DFT results

* Co2ZrGe2 (I4/mmm): LDA density of states within about 0.2 eV of the Fermi energy 0.600 states/eV per atom, Hill shear modulus 93.68 GPa, E_VRH 241.0 GPa, second-order elastic constant C11 287.9 GPa, second-order elastic constant C12 130.8 GPa, second-order elastic constant C13 136.4 GPa
* gamma′-Ni3Al, (110)-plane biaxial strain: +3.6%: SOGGA density of states within about 0.2 eV of the Fermi energy 0.956 states/eV per atom, ⟨vF⟩ 2.288 10⁵ m/s, spin polarization near EF -40.59 %, largest single-site spin moment (m_max) 0.249 Bohr magnetons, total energy per atom referenced to zero strain 33.68 meV/atom, average of the two in-plane principal stresses (tension taken as positive) 13.28 GPa; vs experiment: unstrained Ni3Al (cubic Cu3Au type (L1_2), Pm-3m): ordered moment 0.075 μB (for Ni, magnetisation)
* HfSnSi2CGe3 (Cm): HSE06 density of states within about 0.2 eV of the Fermi energy 0.077 states/eV per atom
* LiTcCl6 (C2/m): rVV10 density of states within about 0.2 eV of the Fermi energy 1.208 states/eV per atom, Hill shear modulus 10.09 GPa, E_VRH 26.21 GPa, ν (Hill average) 0.299